Calculated properties

CdMnPI in Cm, monoclinic, biaxially strained by +1% in the (001) plane / LDA / calculated Eg 0.00 eV
Ba2SeS in P4/mmm, +3.6% biaxial strain in the (001) plane, other dimensions held / GW (G0W0@LDA) / calculated Eg 3.23 eV
ordered W0.5Mo0.5Ge0.5Si1.5 in Cm, monoclinic, ε_[100] = +4.5%, uniaxial / PBEsol / calculated Eg 0.00 eV
Ge7Si5 in C2, monoclinic / PBEsol / volume per atom 21.5 A^3/atom
Hg2O in Pn-3m, cubic / PBE / E_form 0.09 eV atom⁻¹
LuTlSe2 in R-3m, on the lattice of ScTlSe2 / PBEsol (remark: without LO-TO splitting) / top zone-centre optical mode 178 cm-1
ordered K0.5Li0.5BiO3 in R32, rhombohedral, under an applied pressure of 6 GPa / PBEsol / lattice constant a 5.649 angstrom / lattice parameter c 13.99 angstrom / ρ_calc 7.217 g/cm3 / avg. NN distance rNN 2.108 angstrom / d_min(K–first shell) 2.420 angstrom / first-shell K bond distance (max.) 2.420 angstrom
M'-YTaO4 / PBE / volume per atom 12.6 A^3/atom; vs measured: volume = 12.21 Å³/atom (diffraction)
ordered W0.5Mo0.5O3, nanosheet, uniaxial strain εyy = +2%, y in-plane and ⊥ shortest lattice vector / PBE (remark: doubtful) / valence band maximum below the vacuum level 8.89 eV
ordered BTa0.5Nb0.5O4 in I-4m2, tetragonal, ε_[110] = +2%, uniaxial / LDA (remark: doubtful: the result may have an error that comes from the set-up or the analysis) / electron effective mass m* 3.40 m_0
D03-ordered Fe3Al / MACE-MPA-0 (machine-learned potential) (remark: without LO-TO splitting) / top zone-centre optical mode 330 cm-1
BN in F-43m, +2% biaxial strain in the (001) plane / PBE+D4 / volume per atom 6.1 A^3/atom; vs measured: unstrained BN (F-43m): volume = 5.91 Å³/atom (diffraction)
TiSiC2 in P63mc, hexagonal, biaxially strained by -1% in the (0001) plane / PBEsol / mh* (harmonic average over directions) 0.492 m_0 / strain-induced change in total energy 2.491 meV per atom / average in-plane stress (tensile positive) -3.455 GPa
ScAl4BN6 in P3m1, trigonal / AM05 / mh* (harmonic average over directions) 1.069 m_0
Mn3Fe3Ge2 in P-6m2, hexagonal, -4.5% [0001] uniaxial strain, lateral dimensions fixed / CHGNet 0.3.0 (machine-learned potential) / strain-induced change in total energy 11.17 meV per atom / uniaxial normal stress (compression negative) -7.056 GPa
FeVN2Cl2 in P-6m2, hexagonal / rev-vdW-DF2 / magnetic moment per atom 0.75 Bohr magnetons per atom
PtNiGeSi in P21, +3% biaxial strain in the (100) plane / PET-OMat-S (machine-learned potential) / volume per atom 14.8 A^3/atom
ordered Cs3Cd0.5Zn0.5Br5 in I-42m, tetragonal, biaxially strained by +2% in the (001) plane / PBE / calculated Eg^dir 3.264 eV
TiMoN2 in P-6m2, hexagonal / RPBE / average DOS within approximately ±0.2 eV of the Fermi level 0.610 states/eV per atom / ⟨vF⟩ 2.427 10⁵ m/s
In2GaAlO6 in Cm, +2.25% uniaxial strain along [010], other dimensions held / LDA / strain-induced change in total energy 3.498 meV per atom / uniaxial normal stress (compression negative) 4.948 GPa
LaAs3O8 in Cm, at 3 GPa / PBEsol / lattice constant a 13.40 angstrom / lattice constant b 3.804 angstrom / lattice parameter c 5.281 angstrom / ρ_calc 6.078 g/cm3 / avg. NN distance rNN 1.877 angstrom / d_min(O–first shell) 1.722 angstrom
InAlNSb in Cm, monoclinic, biaxially strained by +1% in the (010) plane / PBEsol / volume per atom 19.8 A^3/atom
zinc-blende SiC, biaxially strained by +1.5% in the (110) plane / PBE+D4 / strain-induced change in total energy 7.969 meV per atom / average in-plane stress (tensile positive) 8.080 GPa
Ti2CN in R-3m, rhombohedral, biaxially strained by +3% in the (0001) plane / PBEsol / lattice constant a 3.092 angstrom / lattice parameter c 14.49 angstrom / ρ_calc 5.053 g/cm3 / avg. NN distance rNN 2.154 angstrom / d_min(Ti–first shell) 2.153 angstrom / first-shell Ti bond distance (max.) 2.158 angstrom
RbYSn2O6 in I-42m, tetragonal / LDA (remark: doubtful: it includes the strain energy of another functional's geometry) / E_form -2.25 eV atom⁻¹
wurtzite CdTe in P63mc / r2SCAN / volume per atom 35.4 A^3/atom; vs measured: CdTe (F-43m): volume = 34.01 Å³/atom (diffraction)
Co2NiPt in I4/mmm, on the lattice of Co2NiCu / AM05 / average DOS within approximately ±0.2 eV of the Fermi level 1.040 states/eV per atom / ⟨vF⟩ 3.243 10⁵ m/s / spin polarization around the Fermi energy -53.93 % / largest single-site spin moment (m_max) 1.560 μB
ordered W0.5Mo0.5O2 in P-6m2, hexagonal, -3% equibiaxial strain in (0001), other strain components zero / GW (G0W0@PBE) / calculated Eg 1.79 eV
HfSnO4 in Cmmm, orthorhombic, biaxially strained by -0.8% in the (100) plane / GW (G0W0@PBE) / calculated Eg 3.80 eV
Mg3S2Se in P-6m2, hexagonal / PBEsol / ρ_calc 3.218 g/cm3 / avg. NN distance rNN 2.624 angstrom / lattice constant a 3.693 angstrom / lattice parameter c 9.438 angstrom / ⟨dNN⟩ (Mg site, 6-fold coordination) 2.650 angstrom
Mg2TiSiO6 in R3, +1.6% biaxial strain in the (10-10) plane / HSE06 / calculated Eg^dir 5.170 eV
ordered Sn1.5Ge0.5SiN4 in Pm, monoclinic, biaxially strained by -0.75% in the (010) plane / PBEsol / lattice constant a 8.185 angstrom / lattice constant b 3.189 angstrom / lattice parameter c 8.242 angstrom / ρ_calc 5.255 g/cm3 / avg. NN distance rNN 1.836 angstrom / d_min(N–first shell) 1.724 angstrom